Computed values

MN12-SX run on C6H6 [Pbca] finished: theoretical minimum direct energy gap = 5.458 eV [experiment: band gap = 7.6 eV (lower end of the quoted range of measured gaps)]
HSE06+D3 run on SrPbBi4O8 [Cm] finished: theoretical minimum direct energy gap = 3.425 eV
PBEsol run on AuInS₂ [#84], +0.5% biaxial strain in the (001) plane (remark: doubtful: it relaxed to a cell whose proportions differ from the given one's by over 8%) finished: theoretical minimum direct energy gap = 2.884 eV
evGW@r2SCAN run on SiH4 [C2/c], at 2 GPa finished: theoretical minimum direct energy gap = 9.684 eV
PBEsol run on ordered Cs₀.₅K₀.₅GeH₃ [#6] finished: theoretical minimum direct energy gap = 2.474 eV
r2SCAN+rVV10 run on AgC2N3 [Pnma], -1.2% biaxial strain in the (100) plane finished: theoretical minimum direct energy gap = 3.915 eV
N12 run on C₁₆H₈F₆O₆S₂ [#2], at 1.5 GPa finished: theoretical minimum direct energy gap = 1.874 eV
HSE06+D3 run on zirconium trisulphide [#63], +0.5% uniaxial strain along [001] finished: theoretical minimum direct energy gap = 1.908 eV, hole eff. mass (directional harmonic avg.) = 0.903 m_0, strain energy = 0.210 meV atom⁻¹, σ_uniaxial (tensile > 0) = 0.707 GPa [experiment: unstrained ZrS3 (P21/m): hole mass = 0.87 m_e (along b, nano-ARPES); unstrained ZrS3 (ZrSe3 type, P21/m): smallest direct gap = 2.57 eV (single crystal, E perpendicular to b, optical absorption)]
r2SCAN+D3(BJ) run on elemental nitrogen [#4], at 1 GPa finished: theoretical minimum direct energy gap = 7.615 eV [experiment: N2 (Pa-3): optical gap = 8.5 eV (film, 6 K, VUV absorption)]
HSE06 run on ordered Sr₀.₅Ca₀.₅CuAs [#164], +1.5% uniaxial strain along [0001] finished: theoretical minimum direct energy gap = 0.881 eV
HSE06 run on Cd₂OSe [#122], at 2 GPa finished: theoretical minimum direct energy gap = 0.904 eV
LDA+SOC run on helium [#225] finished: theoretical minimum direct energy gap = 17.54 eV
GW (G₀W₀@r2SCAN) run on HgGaCl4 [P-1], +1.2% uniaxial strain along [100] finished: theoretical minimum direct energy gap = 5.375 eV
rVV10 run on C₃₆H₃₀N₄ [#2] finished: theoretical minimum direct energy gap = 0.638 eV
HSE06 run on Mg2Pb2SnSe5 [I4/mmm], at 4 GPa finished: theoretical minimum direct energy gap = 0.382 eV
r2SCAN run on SrAl₂TiO₆ [#155] finished: theoretical minimum direct energy gap = 2.200 eV
DD-RSH-CAM run on SrBi2HfO6 [R3] finished: theoretical minimum direct energy gap = 5.003 eV, median of the optical transition energies = 8.406 eV
GW (G₀W₀@HSE06) run on AlBiSe [#62] finished: theoretical minimum direct energy gap = 1.651 eV, median of the optical transition energies = 4.397 eV
HSE06@PBE run on ordered Zn₀.₅Cd₀.₅S₀.₂₅Se₀.₂₅Te₀.₅ [#38], -2.4% biaxial strain in the (001) plane finished: theoretical minimum direct energy gap = 1.258 eV
AK13 run on ordered Mg₀.₂Cd₀.₄Hg₀.₄Te [#44] finished: theoretical minimum direct energy gap = 1.177 eV
r2SCAN+D3(BJ)-ATM run on double perovskite LiLa₂TaO₆, at 3 GPa finished: theoretical minimum direct energy gap = 4.523 eV
HISS run on Pb2In2S3Po2 [P-3m1] finished: theoretical minimum direct energy gap = 0.409 eV
AM05 run on kesterite CZSiS [#82] finished: theoretical minimum direct energy gap = 1.684 eV [experiment: Cu2ZnSiS4 (wurtz-stannite, Pmn21): smallest direct gap = 3.32 eV (300 K)]
LDA run on carbon dioxide [#60], at 1 GPa finished: theoretical minimum direct energy gap = 6.414 eV